Calculations on L21 Co2MnSi with r2SCAN meta-GGA yield a mean atomic volume of 10.9 Å^3/atom. Measurements on it find a volume of 11.09 Å³/atom (diffraction).
With DFT (PBEsol), we obtain for ordered Cd0.75Mg0.25Se0.5S0.5 (space group #160) (superlattice period 2 + 2) a bulk modulus of 55 GPa.
With DFT (PBEsol), we obtain for Ti3Sb (space group #63) a reflectance R at λ = 589 nm of 55.74 %, a n at 589 nm of 2.939, a k at 589 nm of 3.323, a n at 193 nm of 1.609 and a k at 193 nm of 2.395.
Calculations on RhZnTi4 (space group #123) (superlattice period 1 + 1) with PBEsol+SOC yield a density of states within about 0.4 eV of the Fermi energy of 0.748 states/eV per atom.
Calculations on Pb4Rh3Co3Ba2 (space group #191) (superlattice period 1 + 1) with DFT-LDA (remark: doubtful) yield a density of states within about 0.4 eV of the Fermi energy of 0.973 states/eV per atom, a spin polarization ratio near the Fermi energy of -30.92 % and a highest spin magnetic moment among all atomic sites of 0.406 Bohr magnetons.
With HSE06+D3, we obtain for a sheet of silicon disulfide (2L, θ = 180°, S aligned over a deeper S atom) an ionization energy of 7.02 eV.
With r2SCAN meta-GGA, we obtain for NiCoPdPt3Si3Ge3 (space group #6) (superlattice period 1 + 1) a calculated density of 10.85 g/cm³, an average nearest-neighbor distance of 2.389 Å, a lattice parameter a of 4.910 Å, a cell parameter along the b axis of 3.418 Å, a lattice parameter c of 10.14 Å and a lattice angle β of the conventional cell of 90.06 deg.
Calculations on ordered In0.75Ga0.25Te0.25Se0.25S0.5 (space group #6) (superlattice period 2 + 2) with MS0 (remark: doubtful: it includes the strain energy of another functional's geometry) yield a ΔHf of -0.42 eV atom⁻¹.
With DFT (PBEsol), we obtain for CsGdSe2 (space group R-3m) a transverse sound velocity vt of the polycrystalline aggregate of 1.935 km/s and a Debye temperature ΘD from the average sound velocity of 201.8 K.
Calculations on Sr2BaTeSeS (space group #1) (superlattice period 2 + 2) with DFT (PBEsol) yield a ΔHf of -1.96 eV atom⁻¹.
With TM, we obtain for Pd3Ni3Co2Fe2 (space group #6) (superlattice period 1 + 1) a density of states within about 0.4 eV of the Fermi energy of 0.989 states/eV per atom, a spin polarization ratio near the Fermi energy of -66.29 % and a highest spin magnetic moment among all atomic sites of 2.781 Bohr magnetons.
Calculations on a sheet of InSb2Se (2L, θ = 180°, Sb atop Se) with r2SCAN+D3(BJ) (remark: doubtful) yield a bilayer E_bind per unit area of 0.317 J m-2.
Calculations on MgZn3Hg2Te2Se4 (space group Cm) with r2SCAN meta-GGA yield a ΔHf of -0.62 eV atom⁻¹.
With SOGGA, we obtain for BiMg2Sr2Sb (space group #129) (superlattice period 2 + 2) a ΔHf of -0.69 eV atom⁻¹.
Calculations on In2PdNiPt2Y2 (space group #156) (superlattice period 2 + 2) with vdW-DF-C09 yield a density of states within about 0.4 eV of the Fermi energy of 0.572 states/eV per atom.
Calculations on WCo (space group Pmma) with RPA@r2SCAN yield a ΔHf of 0.15 eV atom⁻¹.
With PET-OMat-S (machine-learned potential), we obtain for In4Rh2YLa (space group #12) (superlattice period 2 + 2) a mean atomic volume of 22.9 Å^3/atom.
Calculations on cubic calcium titanate (space group #221) with r2SCAN meta-GGA yield a median energy of optical transitions of 6.418 eV.
Calculations on CaMgZn2O2S2 (space group P3m1) (1 + 1 superlattice) with DFT (PBEsol) yield a mean atomic volume of 15.8 Å^3/atom.
With OFR2, we obtain for AlMgB4 (space group #191) (superlattice period 2 + 2) a density of states within about 0.4 eV of the Fermi energy of 0.108 states/eV per atom.
With DFT (PBEsol), we obtain for Co4ZrMg (space group #216) a lattice parameter a of 6.743 Å, a calculated density of 7.611 g/cm³, an average nearest-neighbor distance of 2.515 Å and a mean separation ⟨d⟩ between cobalt and its 6 closest neighbors of 2.384 Å.
Calculations on PtNiYbAs2 (space group #67) (superlattice period 1 + 1) with HSE06 hybrid DFT yield a computed band-gap energy of 0.00 eV.
With r2SCAN meta-GGA, we obtain for ordered Hf0.5Ti0.5W2N (space group #99) (superlattice period 1 + 1) a density of states within about 0.4 eV of the Fermi energy of 0.547 states/eV per atom.
With DFT (PBEsol), we obtain for ordered Hf0.5Zr0.5Ni2Si2 (space group #67) (superlattice period 2 + 2) a computed band-gap energy of 0.00 eV.